At the DFT (PBEsol) level, ZrFe2Sn in Fm-3m (remark: without LO-TO splitting) shows a top zone-centre optical mode of 242 cm^-1. According to SCAN, orthorhombic CaMg2Ir in Cmcm (remark: doubtful: it includes the strain energy of another functional's geometry) has an enthalpy of formation of -0.43 eV per atom. At the B3PW91 level, rhombohedral Rh4As4Te3Se in R3 shows a computed min. direct gap of 1.940 eV. At the MACE-MPA-0 (machine-learned potential) level, tetragonal VNi5Cu2 in I4/mmm shows a V/N of 11.4 A^3/atom. At the DFT (PBEsol) level, monoclinic MnGeTe4 in C2/m shows a computed band gap Eg of 0.00 eV. At the r²SCAN+D3(BJ) level, orthorhombic TaSe5 in Cmcm ((100)-plane biaxial strain: -0.5%) shows a unit cell dimension a of 3.524 Å, a b-axis length of 13.38 Å, a lattice constant c of 12.48 Å, a crystal density of 6.500 g/cm^3, a ⟨dNN⟩ of 2.521 Å and a shortest bond length from Ta to its first coordination sphere of 2.606 Å. According to HSE06 hybrid DFT, trigonal Sc2HfN3 in P-3m1 has a computed band gap Eg of 0.00 eV. According to HSE06 hybrid DFT, MoAu2 in Cmcm (remark: doubtful: it includes the strain energy of another functional's geometry) has an enthalpy of formation of 0.38 eV per atom. According to SCAN, monoclinic C12H12S4 in P21/c (pressure: 4 GPa) has a directionally averaged hole effective mass (harmonic mean) of 0.631 m_e. According to r2SCAN meta-GGA, MgCdSc3Ag in I4/mmm (+1% biaxial strain in the (110) plane) has a unit cell dimension a of 4.913 Å, a lattice constant c of 21.59 Å, a crystal density of 4.836 g/cm^3, a ⟨dNN⟩ of 3.015 Å, a shortest bond length from Sc to its first coordination sphere of 2.970 Å and a largest Sc–ligand distance in the first coordination shell of 3.728 Å. At the rev-vdW-DF2 level, orthorhombic antimony(III) chloride in Ama2 (remark: doubtful) shows a b-axis length of 10.13 Å. According to EAM (force field), rhombohedral CoPtNi5 in R3m has a softest optical mode frequency at q = 0 (negative if unstable) of 47.11 cm^-1. At the PET-OMat-S+D3(BJ) (machine-learned potential) level, monoclinic C6H2Cl2O4 in P21/c (pressure: 6 GPa) shows a V/N of 10.0 A^3/atom. Experimentally, C6H2Cl2O4 (P21/c) at ambient pressure has a volume of 12.31 Å³/atom (100 K, diffraction). At the r2SCAN meta-GGA level, Ti2NiZn5 in I4/mmm (+1% biaxial strain in the (110) plane) shows a unit cell dimension a of 3.867 Å, a lattice constant c of 14.94 Å, a crystal density of 7.158 g/cm^3, a ⟨dNN⟩ of 2.619 Å, a shortest bond length from Zn to its first coordination sphere of 2.588 Å and a largest Zn–ligand distance in the first coordination shell of 2.870 Å. According to mBEEF, rhombohedral PdNi2Si4 in R-3m (remark: doubtful: it includes the strain energy of another functional's geometry) has an enthalpy of formation of -0.39 eV per atom. According to DFT-LDA, rhombohedral Sb4Te3 in R-3m (under uniaxial strain of +2.4% in the [0001] direction, other dimensions fixed) has a computed band gap Eg of 0.00 eV. At the MACE-MPA-0 (machine-learned potential) level, rhombohedral CaIn2GeO6 in R3 (60% unlike-species pairs, R3 ordering) shows an enthalpy of formation of -1.98 eV per atom. At the HSE06 hybrid DFT level, B8 barium oxide shows a unit cell dimension a of 3.781 Å, a lattice constant c of 6.593 Å, a crystal density of 6.239 g/cm^3, a ⟨dNN⟩ of 2.735 Å, a shortest bond length from Ba to its first coordination sphere of 2.735 Å and a largest Ba–ligand distance in the first coordination shell of 2.735 Å. As measured, BaO (rock salt, Fm-3m) has a density of 5.992 g/cm³ (298 K, X-ray density). At the mBEEF level, tetragonal InBPSb in P-4m2 (remark: doubtful) shows an electronic density of states near the Fermi level (within about 0.2 eV) of 0.271 states/eV per atom. According to DFT (PBEsol), orthorhombic BaCaMg4P4 in Cmme has an electron effective mass m* of 0.27 m_e. At the rev-vdW-DF2 level, orthorhombic silicon carbide in Imm2 shows a V/N of 13.5 A^3/atom. In experiments on SiC (51-layer polytype, R3m), the volume is 10.34 Å³/atom (diffraction). According to r2SCAN meta-GGA, trigonal CdHg5S5Se in P3m1 has a bulk modulus K of 57 GPa. At the DFT-LDA level, trigonal WSn3S2Se6 in P3m1 shows an electronic density of states near the Fermi level (within about 0.4 eV) of 0.260 states/eV per atom. At the HSE06 hybrid DFT level, tetragonal potassium hexafluorogallate in I4/m (at the lattice parameters of K3AlF6) shows a computed min. direct gap of 8.619 eV. According to HSE06@PBE, a two-dimensional crystal of Sb4S3Se3 has a computed min. direct gap of 1.890 eV. At the PET-OMat-S (machine-learned potential) level, hexagonal NiAgPd3Al in P-6m2 shows an elastic modulus C44 of 2.31 GPa and a νH of 0.428. According to r2SCAN meta-GGA, orthorhombic Zr3Ga4 in Immm ((001) biaxial strain, ε∥ = +1%, ε⊥ = 0) has a ⟨dNN⟩ of 2.600 Å, a shortest bond length from Zr to its first coordination sphere of 2.805 Å and a largest Zr–ligand distance in the first coordination shell of 3.255 Å. At the DFT (PBEsol) level, triclinic Zr3Ti3N in P1 (pressure: 3 GPa) shows an electronic density of states near the Fermi level (within about 0.2 eV) of 1.082 states/eV per atom. At the DFT (PBEsol) level, trigonal Cd3Be5S4Se4 in P3m1 (pressure: 16 GPa) (remark: doubtful: the gap is so narrow that the bands may be inverted) shows a directionally averaged hole effective mass (harmonic mean) of 0.273 m_e. At the SevenNet-0 (machine-learned potential) level, Ta2Cr in I4/mmm (remark: doubtful: it relaxed to a cell whose proportions differ from the given one's by over 8%) shows an enthalpy of formation of -0.03 eV per atom. According to DFT (PBEsol), tetragonal PdSi2 in I4/mmm has a softest optical mode frequency at q = 0 (negative if unstable) of 118.2 cm^-1. According to r2SCAN meta-GGA, tetragonal Nb4FeIr3 in I4/mmm has an electronic density of states near the Fermi level (within about 0.2 eV) of 0.990 states/eV per atom, a VRH shear modulus G of 76.22 GPa, a Young's modulus (Voigt–Reuss–Hill average) of 208.3 GPa, an elastic modulus C11 of 306.9 GPa, an elastic modulus C12 of 243.4 GPa and an elastic modulus C13 of 207.1 GPa.